Formula  Space group  System  Theory  Remark  Result  experiment
Fe₂PtPd  Pmm2, No. 25  FM spin arrangement  r2SCAN meta-GGA  -  density of states within about 0.4 eV of the Fermi level 0.632 states/eV per atom; spin polarisation near the Fermi level -54.17 %; largest spin moment on one atom 3.265 μB  -
ordered Sn₀.₅Ge₀.₅Se  -  free-standing 2D crystal, in-plane εxx = εyy = +1.2%  DFT-LDA  -  ionization potential 4.93 eV  -
Lu₃Co₁₁B₄  P6/mmm, No. 191  -  DFT (PBE)  -  formation energy -0.40 eV per atom  -
AlBN₂  P3m1, No. 156  -  SCAN  -  hole mass (harmonic mean over directions) 0.784 m_e  -
ordered Hf₀.₂₅Zr₀.₇₅O₂  P4̄m2, No. 115  -  DFT (PBE)  -  lattice constant a 3.616 Å; lattice constant c 10.54 Å; density 6.986 g/cm³; mean distance to the nearest neighbour 2.076 Å; shortest distance from O to its first shell of neighbours 2.073 Å; longest distance from O to its first shell of neighbours 2.079 Å  -
CoTiF6  Fm-3m  -3% biaxial strain in the (001) plane  MACE-MPA-0 (machine-learned potential)  not the ground state  volume 14.5 Å³ per atom  -
ordered Sn₀.₅Ge₀.₅Se₀.₇₅Te₀.₂₅  P4/mmm, No. 123  -  r2SCAN meta-GGA  -  lattice constant a 5.907 Å; lattice constant c 5.963 Å; density 5.963 g/cm³; mean distance to the nearest neighbour 2.954 Å  -
IrNbS₄  -  free-standing 2D crystal, same cell size and shape as TaNbS₄  rSCAN  -  ionization potential 5.20 eV  -
ordered ZnGa₀.₅Al₁.₅O₄  Cm, No. 8  -  HSE06@PBE  -  computed band gap 4.28 eV  -
ordered HfSe₁.₅S₀.₅  -  free-standing 2D crystal, uniaxial Δa/a0 = -1.6%, with a the shortest lattice vector  revTPSS  -  computed band gap 0.41 eV  -
ordered Ga₀.₇₅Al₀.₂₅P₀.₈₇₅As₀.₁₂₅  P3m1, No. 156  -  r2SCAN meta-GGA  -  formation energy -0.55 eV per atom  -
ordered PbS₀.₅Se₀.₅  R3̄m, No. 166  +3% equibiaxial strain in (0001)  DFT (PBE)  -  lowest optical phonon at the zone centre (negative if imaginary) -38.17 cm⁻¹  -
LiCaAlF₆ (lithium calcium hexafluoroaluminate)  P3̄1c, No. 163  -  vdW-DF2  doubtful: it includes the strain energy of another functional's geometry  formation energy -3.96 eV per atom  -
wurtzite Si₀.₅Ge₀.₅  P6₃mc, No. 186  -  HSE06@PBE  -  computed smallest direct gap 0.965 eV  -
WTaAl₆  C2/m, No. 12  -  DFT (PBE)  -  mean distance from the W site to its 12 nearest neighbours 2.796 Å  -
ordered PbTi₀.₅Hf₀.₅O₃  P4mm, No. 99  -  DFT (PBEsol)  -  volume 13.2 Å³ per atom  -
Mn3Ge  P63/mmc  -  DFT (PBEsol)  -  lattice constant a 5.086 Å; lattice constant c 4.106 Å; density 8.572 g/cm³; mean distance to the nearest neighbour 2.478 Å; shortest distance from Mn to another atom 2.456 Å  a = 5.347 Å (D0_19, composition Mn3.4Ge)
NaTiNb₂O₆  P4/mmm, No. 123  -  MACE-MPA-0 (machine-learned potential)  -  lowest optical phonon at the zone centre (negative if imaginary) -194.9 cm⁻¹  -
ordered W₀.₅Mo₀.₅Se₂  -  free-standing 2D crystal  DFT (PBE)  -  electron affinity 4.96 eV  -
Co4HfZrSi4  P4/mmm  +3.6% uniaxial strain along [110]  r2SCAN meta-GGA  -  lattice constant a 3.768 Å; lattice constant c 9.452 Å; density 7.650 g/cm³; mean distance to the nearest neighbour 2.355 Å; shortest distance from Hf to its first shell of neighbours 2.857 Å; longest distance from Hf to its first shell of neighbours 3.007 Å  -
HfNb₃O₈  Cmmm, No. 65  uniaxially strained by -0.8% along [100]  DFT (PBEsol)  -  longest distance from Nb to its first shell of neighbours 2.077 Å; mean transverse strain 0.217 %  -
ZrTaCoSi₂  I4̄m2, No. 119  -2% equibiaxial strain in (001)  DFT (PBEsol)  -  density of states within about 0.2 eV of the Fermi level 0.748 states/eV per atom; spin polarisation near the Fermi level 3.42 %; largest spin moment on one atom 1.075 μB  -
Si₇C₃  R3m, No. 160  -  PET-OMAD-S (machine-learned potential)  without LO-TO splitting  highest zone-center phonon frequency 774 cm⁻¹  -
PbZnSeTe  R3m, No. 160  -  SevenNet-0 (machine-learned potential)  doubtful: the cell is unstable against strain in DFT  shear modulus (Hill average) 6.36 GPa; Young's modulus (Hill average) 17.90 GPa; elastic constant C11 41.29 GPa; elastic constant C12 24.43 GPa; elastic constant C13 27.08 GPa; elastic constant C33 56.75 GPa  -
SbGaSe₂Te  Cm, No. 8  -0.5% equibiaxial strain in (100)  PBE+D3(BJ)  -  volume 25.4 Å³ per atom  -
ordered In₀.₅Ga₀.₅Bi  P4/mmm, No. 123  +4.5% equibiaxial strain in (001)  DFT-LDA  doubtful  mean Fermi velocity 9.910 10⁵ m/s  -
Pt₃NiGe₂Si₂  Pm, No. 6  uniaxially strained by +2.4% along [010]  SevenNet-0 (machine-learned potential)  -  energy relative to the unstrained cell 0.798 meV/atom; uniaxial stress, positive in tension 0.727 GPa  -
La2Co3Cu3  Pmmm  -1.2% biaxial strain in the (001) plane  RPBE  -  computed band gap 0.00 eV  -
ordered Ga₀.₅Al₀.₅P  P4̄m2, No. 115  +2.4% equibiaxial strain in (110)  rSCAN  -  volume 21.0 Å³ per atom  -
wurtzite boron nitride  -  -  PET-OMAD-S (machine-learned potential)  -  volume 5.9 Å³ per atom  BN (F-43m): volume = 5.91 Å³/atom (diffraction)
zinc-blende copper monochloride  -  +0.75% equibiaxial strain in (110)  DFT (PBE)  without LO-TO splitting  highest zone-center phonon frequency 133 cm⁻¹  unstrained CuCl (F-43m): highest zone-centre phonon = 166 cm⁻¹ (4.2 K, inelastic neutron scattering)
HfSn₄S₈Se₂  P3m1, No. 156  -  PBE+D3(BJ)  -  hole mass (harmonic mean over directions) 0.552 m_e  -